Simulation summary

Task: estimate the optB86b-vdW result for YOBr (space group #129).
Answer: magnetization M 0.00 μ_B/atom

Q: What does r2SCAN+U give for FeTiO3 (space group #1)?
A: The ρ_calc is 4.75 g/cm3.
As measured, FeTiO3 (ilmenite, R-3) has a density of 4.7 g/cm³ (from specific gravity).

Task: estimate the r2SCAN result for KCaSb (space group #216).
Answer: average volume per atom 35.6 Å^3/atom

Task: estimate the PBE result for Ti9Sn2B4S5 (space group #156) (no spin).
Answer: ρ_calc 5.23 g/cm3, atomisation energy per atom 5.82 eV/atom and DOS at EF 0.30 per eV per atom

Q: What does r2SCAN give for Lu4Hf4Ni2Al9 (space group P-6m2)?
A: The largest site-resolved magnetic moment is 0.14 Bohr magnetons, the spontaneous magnetization is 0.02 T, the abs((N_↑ − N_↓)/(N_↑ + N_↓)) at EF is 10 % and the E(lowest non-FM order) − E(FM) is 1 meV per magnetic atom.

Task: estimate the PBE result for ScMg5Pt6Sn3 (space group #156).
Answer: average volume per atom 19.6 Å^3/atom

Task: estimate the r2SCAN result for Rb2CrO4 (space group C2/m).
Answer: Raman shift of the strongest line above 50 cm⁻¹ 897 cm^-1, Raman scattering efficiency of the strongest peak above 50 cm⁻¹ 67.5 10⁻⁹ per cm and steradian, total Raman efficiency S_tot for shifts above 50 cm⁻¹ without LO lines 365.6 10⁻⁹ per cm and steradian, integrated intensity of the strongest Raman peak relative to the total above 50 cm⁻¹ (LO modes excluded) 18 % and maximum zone-center phonon frequency without the nonanalytic correction 931 cm^-1

Q: What does r2SCAN+U give for Li2NiMnO4 (space group P2)?
A: The largest site-resolved magnetic moment is 2.72 Bohr magnetons, the spontaneous magnetization is 0.52 T and the E(lowest non-FM order) − E(FM) is -15 meV per magnetic atom.

Task: estimate the a learned potential, which relaxed it where DFT didn't result for YAuTe2 (space group P21/c).
Answer: MLFF-relaxed volume 28.84 Å^3/atom, formation energy E_f from a purely MLIP-based relaxation -0.956 eV/atom and energy above hull after MLIP-only relaxation 104 meV per atom

Task: estimate the r2SCAN result for CsAs3F10 (space group P21/m).
Answer: average volume per atom 18.4 Å^3/atom

Task: estimate the HSE06 result for Tl2HgSe4 (space group #82).
Answer: calculated lowest direct bandgap 0.57 eV and calculated band-gap energy (incl. SOC) 0.43 eV

Task: estimate the r2SCAN result for SrY2Al2O7 (space group #139).
Answer: ΔHf -3.55 eV/atom

Q: What does HSE06 give for elpasolite Cs2NaYBr6 (space group #225)?
A: The average volume per atom is 37.4 Å^3/atom.
When Cs2NaYBr6 (Fm-3m) is measured, the volume is 36.12 Å³/atom (diffraction).

Task: estimate the r2SCAN+rVV10 result for BaInS2Br (space group #20).
Answer: calculated band gap Eg 2.45 eV

Q: What does PBEsol give for Ho4OsZn3 (space group #229) (compare: mixture) (remark: 4f levels left out)?
A: The GGA-PBEsol atomic volume is 20.22 Å^3/atom and the energy of formation ΔEf (GGA-PBEsol) is -0.321 eV/atom.

Task: estimate the PBE result for LaCo4Mn3O12 (space group #204).
Answer: calculated band gap Eg 0.24 eV